Crystal	Symmetry	System	lab value	Method	Calculated Eg^dir [eV]
Cu2O	Pn-3m	-	band gap 2.17 eV (cubic, 298 K)	DFT-PBEsol	0.528
InGa3O6	R3	on the lattice of Al3InO6	In0.5Ga1.5O3 (alloy, monoclinic beta-Ga2O3 type (dominant), C2/m): band gap 4.55 eV (film)	mBJ	4.919